Computed values

We ran DFT-r2SCAN on CuMnS₂ in #122 and found that its volume per atom is 18.9 A^3/atom.

When Li₂SiO₃ in #20 is calculated with DFT-r2SCAN, the volume per atom is 9.7 A^3/atom. In the lab, Li2SiO3 (Cmc21) shows a volume of 9.83 Å³/atom (298 K, diffraction).

When MnCrO4 in I41md is calculated with DFT-r2SCAN, the volume per atom is 9.3 A^3/atom. In the lab, MnCrO4 (Cmcm) shows a volume of 12.84 Å³/atom (298 K, diffraction).

When Y₂Ti₂O₄Se₃ in #139 is calculated with DFT-HSE06, the volume per atom is 17.2 A^3/atom.

When LiAgIn₂Se₄ in #31 is calculated with r2SCAN+rVV10, the volume per atom is 26.6 A^3/atom.

We ran r2SCAN+U on Ni3IrO6 in R3 and found that its volume per atom is 10.0 A^3/atom.

We ran DFT-PBE on ScOsB2 in Pnma and found that its volume per atom is 11.4 A^3/atom.

We ran DFT-r2SCAN on NaPdGe in #198 and found that its volume per atom is 23.1 A^3/atom.

When NaSrCrH₆ in #216 is calculated with DFT-r2SCAN, the volume per atom is 11.7 A^3/atom.

We ran r2SCAN+rVV10 on GdPtCu₂Zn₂ in #38 and found that its volume per atom is 16.0 A^3/atom.

We ran r2SCAN+rVV10 on Ba₂HfTe₄ in #12 and found that its volume per atom is 37.6 A^3/atom.

We ran DFT-r2SCAN on LaRh₃Ga₂ in #191 and found that its volume per atom is 17.5 A^3/atom.